Computed values

formula, symmetry, system, theory, remark, volume per atom [Å³ per atom], experiment
tetragonal scheelite BiVO4, -, -, DFT-PBEsol, -, 12.6, BiVO4 (Pbcn): volume = 13.51 Å³/atom (diffraction)
rhombohedral Pb5SnZnSe7, R3m, uniaxial [0001] strain of +1%, GFN1-xTB (tight binding), -, 25.0, -
cubic SrB6, Pm-3m, -, optB88-vdW, -, 10.5, -
hexagonal InYAl, P-62m, -, PET-MAD-S 1.6 (machine-learned potential), -, 23.3, -
VSn3Se8, P-3m1, -1.5% biaxial strain in the (0001) plane, rev-vdW-DF2, -, 24.3, -
SrPtGa2Sn, I4mm, at 10 GPa, DFT-r2SCAN, -, 20.3, -
rhombohedral NaCa3Ta4N8, R-3m, uniaxial [11-20] strain of +1.5%, DFT-r2SCAN, -, 12.1, -
tetragonal EuAgTeF, P4/nmm, -, SOGGA, -, 20.7, -
orthorhombic CoPt3Ni2Si3, Imm2, uniaxial [001] strain of +1%, DFT-HSE06, -, 13.3, -
hexagonal NaBeAs, P6_3/mmc, -, PET-OMAD-S (machine-learned potential), -, 18.6, volume = 18.85 Å³/atom (diffraction)
cubic WRuCo4, F-43m, -, DFT (LDA), doubtful, 11.1, -
rhombohedral LaYO3, R-3, P = 3 GPa, SCAN+rVV10, -, 15.5, -
orthorhombic ScTaO4, Cmmm, uniaxial [010] strain of -1%, rSCAN, -, 11.8, -
rhombohedral Sn3Ge7Si6, R3m, -, DFT-r2SCAN, -, 23.9, -
tetragonal Y2ScAlN4, I-4m2, -, PET-MAD-S 1.6 (machine-learned potential), -, 12.5, -
Sc3Pd2Al4, P-6, -, DFT-HSE06, -, 17.9, -
orthorhombic Al3Ga4N4P3, Imm2, -, DFT-r2SCAN, -, 14.6, -
cubic MoRhCu4, F-43m, -, r²SCAN-L, -, 12.6, -
monoclinic CuHg2AlSe4, Cm, uniaxial [001] strain of -1%, WC, -, 24.2, -
monoclinic Sc4H11F, Cm, -, DFT-PBEsol, -, 7.5, -
rhombohedral AgYPo2, R-3m, -, PET-MAD-S 1.6 (machine-learned potential), -, 31.6, -
rhombohedral InScZnO4, R3m, -, WC, -, 12.6, -
CaHfPb2O6, F-43m, -, DFT-PBEsol, doubtful: two programs disagree under PBEsol, 14.2, -
monoclinic Sn3O4, P2_1/c, -, r²SCAN+rVV10, -, 16.1, -
tetragonal Pb3CdSe4, I4/mmm, P = 2 GPa, DFT-PBEsol, -, 26.0, -
UFe2P2, P4/nmm, +1% biaxial strain in the (001) plane, DFT-PBEsol, -, 13.3, -
hexagonal Ti4AlN3, P6_3/mmc, +2% (10-10) biaxial strain, DFT-PBEsol, -, 11.4, unstrained Ti4AlN3 (P63/mmc): volume = 11.33 Å³/atom (diffraction)
hexagonal LuIn3C3, P6_3/mmc, -, DFT-r2SCAN, -, 16.0, -
1T-HfS2, P-3m1, uniaxial [0001] strain of +2%, rev-vdW-DF2, -, 22.4, -
orthorhombic Al5N3PAs, Imm2, -0.5% (010) biaxial strain, DFT-r2SCAN, -, 14.0, -
triclinic C19H15NO6S4, P-1, P = 0.5 GPa, optB86b-vdW, -, 10.3, "C19H15NO6S4 (P-1) at ambient pressure: volume = 11.40 Å³/atom (300 K, diffraction)"
orthorhombic LaPS, Pnma, -, DFT-PBEsol, -, 22.2, -